{"compound": "Ca4Ni3PtGa2", "space_group": "Cm", "method": "DFT (PBEsol)", "density of states N(E) averaged over approximately E_F ± 0.4 eV [states/eV per atom]": 0.548, "Hill shear modulus [GPa]": 33.52, "isotropic Young's modulus in the Voigt–Reuss–Hill (VRH) scheme [GPa]": 86.82, "highest phonon frequency at q = 0 for the cell used in the calculation [cm-1]": 246.4, "excess enthalpy over a mechanical mixture of Immm Ca2Ni2Ga and Immm Ca2Pt2Ga [meV/atom]": -5.698, "ν_VRH": 0.295}
{"compound": "ZrHfN2", "space_group": "Pmmn", "method": "DFT (PBEsol)", "remark": "without LO-TO splitting", "top zone-centre optical mode [cm-1]": 537}
{"compound": "LiSnF3", "space_group": "R3m", "method": "HSE06+BSE", "lowest direct exciton binding energy [eV]": 0.631, "spectral position of the lowest-energy bright exciton [eV]": 4.436, "refractive index at λ = 589 nm from the Bethe–Salpeter equation": 1.992}
{"compound": "CuS (cupric sulfide)", "space_group": "P63mc", "method": "PET-OMat-S (machine-learned potential)", "remark": "without LO-TO splitting", "top zone-centre optical mode [cm-1]": 315, "experimental value": "CuS (hexagonal, P63/mmc): highest zone-centre phonon = 474 cm⁻¹ (film, Raman spectroscopy)"}
{"compound": "CdZn4Se2Te3", "space_group": "R3m", "method": "Stillinger-Weber (force field)", "Hill shear modulus [GPa]": 24.61, "isotropic Young's modulus in the Voigt–Reuss–Hill (VRH) scheme [GPa]": 65.03, "elastic stiffness c11 [GPa]": 99.66, "elastic stiffness c12 [GPa]": 46.85, "elastic stiffness c13 [GPa]": 39.88, "elastic stiffness c33 [GPa]": 94.34}
{"compound": "AuIn3", "space_group": "Pmm2", "method": "DFT (PBEsol)", "theoretical bandgap [eV]": 0.00}
{"compound": "CdHgZn4S4Se2", "space_group": "Cm", "method": "TM", "electron effective mass [m_e]": 0.12}
{"compound": "CoNiAl2", "space_group": "P4/mmm", "system": "on the lattice of CoNiZn2", "method": "DFT (PBEsol)", "magnetization M [μ_B/atom]": 0.14}
{"compound": "Ni2Si", "space_group": "P-62m", "method": "AM05", "heat of formation [eV/atom]": -0.66, "experimental value": "Ni2Si (δ, orthorhombic, Pnma): formation enthalpy = -33.6 kcal/mol"}
{"compound": "Ti5Al2", "space_group": "C2/m", "system": "at 12 GPa", "method": "DFT (r2SCAN)", "remark": "without LO-TO splitting", "top zone-centre optical mode [cm-1]": 371}
{"compound": "BaCaZnIn", "space_group": "F-43m", "method": "DFT (PBEsol)", "remark": "without LO-TO splitting", "top zone-centre optical mode [cm-1]": 135}
{"compound": "AuZnIn", "space_group": "F-43m", "method": "hybrid DFT (HSE06)", "min. optical phonon freq. at Γ (imag. as negative) [cm-1]": 113.8}
{"compound": "AlNbO4 (aluminium niobate)", "space_group": "F-43m", "system": "at 4 GPa", "method": "DFT (r2SCAN)", "min. optical phonon freq. at Γ (imag. as negative) [cm-1]": -106.0, "one-third of the trace of the high-frequency dielectric tensor": 2.225, "n_∞ (orientational average)": 1.492, "refractive index difference n_e − n_o": 0.000}
{"compound": "SrNbNiAs2", "space_group": "I-4m2", "method": "PBEsol+DMFT", "largest lasting magnetic moment of any d shell in the paramagnetic regime [μB]": 0.243, "max. instantaneous d moment [μB]": 1.759, "quasiparticle mass renormalization": 1.232}
{"compound": "TiIr7", "space_group": "Fm-3m", "method": "HISS+SOC", "theoretical bandgap [eV]": 0.00}
{"compound": "Cu2HgSnSTe3", "space_group": "Cm", "system": "at 1.5 GPa", "method": "DFT (PBEsol)", "density of states N(E) averaged over approximately E_F ± 0.2 eV [states/eV per atom]": 0.077}